DFT results

fluorite CaF2, 2.5 GPa by GW (G₀W₀@PBE) -> computed smallest valence-to-conduction band gap at the same k-point 11.23 eV [experiment: CaF2 (Fm-3m) at ambient pressure: smallest direct gap = 12.1 eV (far-UV reflectance)]
PbZrTe3 (space group P4mm) by DFT (PBE) -> average volume per atom 39.2 A^3/atom
RuPtInSb (space group Cm) by SevenNet-l3i5 (machine-learned potential) -> G_VRH 25.25 GPa, polycrystalline Young's modulus (Hill) 71.09 GPa, Poisson's ratio νH in the Hill approximation 0.408, polycrystalline longitudinal sound velocity 3.792 km s⁻¹, transverse wave speed cT in a polycrystalline solid 1.498 km s⁻¹, elastic-constant Debye temperature TD 187.3 K
ordered Hf1.5Zr0.5N (space group Immm) by DFT (PBEsol) (remark: doubtful: it includes the strain energy of another functional's geometry) -> enthalpy of formation -1.39 eV atom⁻¹
LaBiAl2O6 (space group R32), +1.5% biaxial strain in the (0001) plane by PET-OMAD-S (machine-learned potential) -> average volume per atom 11.1 A^3/atom
AuGaAl (space group R-3m) by RPBE -> computed energy gap 0.00 eV
YScIr4 (space group F-43m) by PET-OMat-S (machine-learned potential) (remark: without LO-TO splitting) -> ω_max(Γ) 233 cm-1
BaSrZrSnO6 (space group F-43m) by HSE06@PBE -> computed smallest valence-to-conduction band gap at the same k-point 6.082 eV
ZrNbTi2O8 (space group C222) by DFT (PBE) -> largest on-site spin moment 0.244 μB
Nb2O5 (space group Pmm2), (001) biaxial strain, ε = +4.5% by DFT (PBE) -> computed energy gap 1.18 eV [experiment: Nb2O5 (phase not stated): band gap = 3.4 eV (n-type)]
Hf5As5O2 (space group C2/m) by MACE-MPA-0 (machine-learned potential) -> G_VRH 50.22 GPa, polycrystalline Young's modulus (Hill) 132.6 GPa, Poisson's ratio νH in the Hill approximation 0.320, polycrystalline longitudinal sound velocity 4.252 km s⁻¹, transverse wave speed cT in a polycrystalline solid 2.188 km s⁻¹, elastic-constant Debye temperature TD 283.0 K
Pb3ZrHf2O9 (space group Cmm2) by PBE+rVV10L -> directional harmonic mean hole mass ⟨1/mh*⟩⁻¹ 0.614 m₀
orthorhombic GeS (space group Pnma) by DFT (PBE) -> computed smallest valence-to-conduction band gap at the same k-point 1.338 eV [experiment: smallest direct gap = 1.7 eV (single crystal, 20 K, photoreflectance)]
beta-Si3N4 (space group P63/m) by DFT (PBEsol) -> static dielectric constant 8.2 [experiment: static permittivity = 7.9 (ceramic, hot-pressed, at 10 GHz)]
ordered Mg0.5Zn0.5MoO4 (space group P2) by PET-OMat-S (machine-learned potential) -> G_VRH 36.83 GPa, polycrystalline Young's modulus (Hill) 100.7 GPa, Poisson's ratio νH in the Hill approximation 0.367, polycrystalline longitudinal sound velocity 5.911 km s⁻¹, transverse wave speed cT in a polycrystalline solid 2.708 km s⁻¹, elastic-constant Debye temperature TD 405.1 K
cubic Laves phase CaAl2 by DFT (PBEsol) -> DOS within ~0.2 eV of EF 0.459 states/eV per atom